Simulation summary

[r²SCAN] ScBiO₃ (R3̄), P = 2 GPa (remark: without LO-TO splitting): highest zone-center phonon frequency = 584 cm⁻¹
[PET-OMAD-S (machine-learned potential)] CaLaAsSe (R3m) (remark: without LO-TO splitting): highest zone-center phonon frequency = 201 cm⁻¹
[r²SCAN] sphalerite (zinc sulfide) (remark: without LO-TO splitting): highest zone-center phonon frequency = 273 cm⁻¹ [measured: highest zone-centre phonon 277 cm⁻¹ (Raman scattering at room temperature)]
[HSE06] Ni3C (R-3c), +2% uniaxial strain along [11-20] (remark: without LO-TO splitting): highest zone-center phonon frequency = 701 cm⁻¹
[PET-OMAD-S (machine-learned potential)] ZrRhNiCu (Pmmm), +1.5% axial strain in the [001] direction (remark: without LO-TO splitting): highest zone-center phonon frequency = 230 cm⁻¹
[HSE06] tetragonal molybdenum dioxide (remark: without LO-TO splitting): highest zone-center phonon frequency = 584 cm⁻¹ [measured: MoO2 (monoclinic, P21/c): highest zone-centre phonon 740 cm⁻¹ (film, Raman spectroscopy)]
[rVV10] CsCl-type strontium telluride (remark: without LO-TO splitting): highest zone-center phonon frequency = 74 cm⁻¹
[rVV10] SnPt₂S₆ (C2/m) (remark: without LO-TO splitting): highest zone-center phonon frequency = 328 cm⁻¹
[PBEsol] Ti₂TaAl₃ (Pmmm) (remark: without LO-TO splitting): highest zone-center phonon frequency = 325 cm⁻¹
[PBEsol] CsKLi₂O₂ (Cm) (remark: without LO-TO splitting): highest zone-center phonon frequency = 664 cm⁻¹
[r2SCAN+D3(BJ)] TiZr₂S₃Se₃ (P3m1) (remark: without LO-TO splitting): highest zone-center phonon frequency = 342 cm⁻¹
[HSE06] TiAu₄ (I4/mmm) (remark: doubtful: it relaxed to a cell whose proportions differ from the given one's by over 8%; without LO-TO splitting): highest zone-center phonon frequency = 232 cm⁻¹
[HSE06] Ta2NbAsN2 (Amm2) (remark: without LO-TO splitting): highest zone-center phonon frequency = 524 cm⁻¹
[r²SCAN] zinc orthostannate (Zn₂SnO₄) (I4₁/amd), P = 9 GPa (remark: without LO-TO splitting): highest zone-center phonon frequency = 714 cm⁻¹ [measured: Zn2SnO4 (inverse spinel, Fd-3m) at ambient pressure: highest zone-centre phonon 667 cm⁻¹ (ceramic, 300 K, Raman spectroscopy)]
[PET-OMat-S (machine-learned potential)] W₂Au₃Zn (P4/mmm) (remark: without LO-TO splitting): highest zone-center phonon frequency = 152 cm⁻¹
[PET-MAD-S 1.6 (machine-learned potential)] Rb₃YBr₆ (R3̄) (remark: without LO-TO splitting): highest zone-center phonon frequency = 179 cm⁻¹